At the LDA level, lanthanum yttrium oxide (LaYO3) [P3m1] shows a volume of 14.3 Å³ per atom.

At the PBEsol level, Sn2CdZnO4 [P4/mmm] shows a density of states within about 0.2 eV of the Fermi level of 0.177 states/eV per atom.

According to LDA, Al2AsSb [P-4m2] has a volume of 25.5 Å³ per atom.

In the lab, GaP (F-43m) shows a bulk modulus of 89 GPa (cubic). At the LAK level, zincblende gallium(III) phosphide [F-43m] shows a bulk modulus of 80 GPa.

At the PBEsol level, WMoN2 [P63/mmc] (+2% uniaxial strain along [1-100]) shows a mean transverse strain of -0.510 %.

At the optB88-vdW level, AgYO2 [P63/mmc] shows a volume of 16.7 Å³ per atom.

According to LDA, ZnGeO2 [P4/nmm] (on the lattice of SnGeO2) has a mean electron effective mass of 0.49 electron masses.

At the LAK level, VMg7 [I4/mmm] (+1.2% biaxial strain in the (110) plane) shows a net magnetic moment of 0.00 μB per atom.

According to PET-MAD-S 1.6 (machine-learned potential), AuK2As [Cmcm] (+1% biaxial strain in the (001) plane) has a volume of 29.8 Å³ per atom.

In experiments on unstrained CuInO2 (3-layer polytype, R-3m), the highest zone-centre phonon is 678 cm⁻¹ (powder, Raman). At the PBEsol+D3 level, delafossite copper indium oxide (+0.8% biaxial strain in the (11-20) plane) (remark: without LO-TO splitting) shows a highest zone-center phonon frequency of 644 cm⁻¹.

According to PBE, cubic perovskite lead metastannate has a mean electron effective mass of 0.23 electron masses.

At the r2SCAN level, rocksalt magnesium sulphide shows a Poisson's ratio (Hill average) of 0.210, a longitudinal speed of sound in a polycrystal of 7.708 km/s, a transverse speed of sound in a polycrystal of 4.671 km/s and an elastic Debye temperature of 592.0 K.

According to HSE06@PBE, HgAsNI2 [Amm2] (at 1.5 GPa) has a calculated band gap of 1.79 eV.

According to r2SCAN, MnRuLa2O6 [Fm-3m] has a net magnetic moment of 0.46 μB per atom.

According to PBE, NbTaK2O6 [R3m] (+4.5% biaxial strain in the (0001) plane) has a strain normal to the (0001) plane of -1.554 %.

Experimentally, Co2Si (Pnma) at ambient pressure has a volume of 10.89 Å³/atom (diffraction). According to MACE-MPA-0 (machine-learned potential), dicobalt silicide (Co2Si) [P63/mmc] (at 10 GPa) has a volume of 10.4 Å³ per atom.

According to PET-OMat-S (machine-learned potential), kappa-aluminium oxide (-2.4% biaxial strain in the (010) plane) has an energy relative to the unstrained cell of 12.82 meV/atom and a mean in-plane stress, positive in tension of -9.373 GPa.

At the PBE level, Cs2LiInCl6 [P4/mmm] (+3.6% uniaxial strain along [110]) shows a calculated smallest direct gap of 1.073 eV.

According to MACE-MPA-0 (machine-learned potential), HfTi3Si2Ge2 [Pm] (at 6 GPa) has a volume of 15.4 Å³ per atom.

According to rev-vdW-DF2, tetraphosphorus pentasulfide (P4S5) [P21/m] (+3.6% shear strain between [100] and [010]) has a calculated band gap of 2.03 eV.

At the PET-OMat-S (machine-learned potential) level, Ni6FeMn [P4/mmm] (-2% biaxial strain in the (001) plane) shows a volume of 10.9 Å³ per atom.

At the PET-MAD-S 1.6 (machine-learned potential) level, Al3Ga3Cu2 [P-4m2] shows a volume of 14.8 Å³ per atom.

According to PBE+D3(BJ), β-diindium triselenide [R-3m] (-1.5% biaxial strain in the (0001) plane) has an energy relative to the unstrained cell of 4.270 meV/atom and a mean in-plane stress, positive in tension of -1.759 GPa.

At the LDA level, CuAu-ordered Ga2SbAs [P-4m2] (+2.25% shear strain between [110] and [001]) shows an energy relative to the unstrained cell of 1.776 meV/atom and a shear stress of 1.011 GPa.